Calculated properties

| formula | symmetry | system | measured | theory | volume [A^3/atom] |
|---|---|---|---|---|---|
| Hg4SSeTe2 | C2/m | - | - | vdW-DF2 | 29.4 |
| ZnSnSCl$_2$ | Cmcm | - | - | rev-vdW-DF2 | 22.5 |
| FeNi | Pm-3m | - | FeNi (P4/mmm): volume 11.49 Å³/atom (diffraction) | MEAM (force field) | 11.6 |
| Cd$_4$GeSiO$_8$ | P2/m | +0.8% biaxial strain in the (010) plane | - | DFT (r2SCAN) | 11.4 |
| Ge$_2$SeTe | Cm | +1.5% biaxial strain in the (001) plane | - | hybrid DFT (HSE06) | 25.9 |
| PdCoNi$_4$ | Pmmm | - | - | EAM (force field) | 11.7 |
| pyrite PtN$_2$ | - | -0.5% biaxial strain in the (111) plane | - | PET-MAD-S 1.6 (machine-learned potential) | 9.3 |
| Ag$_3$CuSe$_2$ | R32 | -1% biaxial strain in the (11-20) plane | - | hybrid DFT (HSE06) | 21.4 |
| CrSi | P2$_1$/c | - | CrSi (P213): volume 12.33 Å³/atom (diffraction) | MACE-MPA-0 (machine-learned potential) | 12.2 |
| Sr$_2$MnGe$_2$OS$_6$ | P-42$_1$m | no spin | Sr2MnGe2OS6 (P-421m): volume 23.42 Å³/atom (293 K, diffraction) | DFT (PBEsol) | 21.9 |
| Ni$_2$V$_2$Se$_3$S$_3$ | Pm | - | - | DFT (PBEsol) | 15.8 |
| MgSiAsP | P1 | P1 order with 58% unlike pairs | - | hybrid DFT (HSE06) | 22.0 |
| Ba$_2$Zn$_7$Cd | P-4m2 | +1% uniaxial strain along [110] | - | DFT (PBEsol) | 21.9 |
| β-brass (CuZn) | Pm-3m | -1.5% biaxial strain in the (111) plane | unstrained CuZn (Pm-3m): volume 12.77 Å³/atom (diffraction) | DFT (PBEsol) | 12.1 |
| HgZn$_4$S$_2$Te$_3$ | R3m | -0.5% biaxial strain in the (0001) plane | - | PET-OMAD-S (machine-learned potential) | 25.3 |
| SrTiO3 | R3c | - | SrTiO3 (Pm-3m): volume 11.85 Å³/atom (diffraction) | DFT (PBEsol) | 11.8 |
| Cu$_2$TiF$_6$ | P-31m | - | - | rMS-RPBEl | 12.6 |
| HfSn$_3$S$_4$Se$_4$ | Pm | - | - | rev-vdW-DF2 | 24.7 |
| Gd$_2$Rh$_3$Al | R-3m | at 5 GPa | - | DFT (PBEsol) | 16.9 |
| lacunar spinel Ti$_4$GaS$_8$ | - | - | - | DFT (r2SCAN) | 19.1 |
| In$_5$N$_2$Sb$_3$ | Imm2 | at 1 GPa | - | DFT (PBEsol) | 22.6 |
| MoF$_6$ | P-31m | at 1 GPa | MoF6 (Pnma) at ambient pressure: volume 14.16 Å³/atom (diffraction) | vdW-DF2 | 13.7 |
| half-Heusler DyNiSb | - | - | volume 20.92 Å³/atom (diffraction) | DFT (r2SCAN) | 21.2 |
| MgSbS2I | C2/m | - | - | PET-OMAD-S (machine-learned potential) | 24.3 |
| BiCl$_3$ | Pmmn | - | BiCl3 (Pna21): volume 27.58 Å³/atom (diffraction) | optPBE-vdW | 29.6 |
| SrCaCr2O8 | I-4m2 | - | - | DFT (r2SCAN) | 14.6 |
| WMoO$_6$ | R3m | -0.5% biaxial strain in the (0001) plane | - | PET-MAD-S 1.6 (machine-learned potential) | 14.1 |
| B1 NbC | - | - | volume 11.16 Å³/atom (diffraction) | SCAN | 11.2 |
| Ba2SrSn2O7 | I4/mmm | at 10 GPa | - | GAM | 14.7 |
| In$_2$GaS | Cmcm | - | - | DFT (r2SCAN) | 22.5 |
| Mn$_2$W$_7$ | P-3m1 | - | - | DFT (r2SCAN) | 15.3 |
| SrReTeO$_6$ | P312 | - | - | DFT (PBEsol) | 14.7 |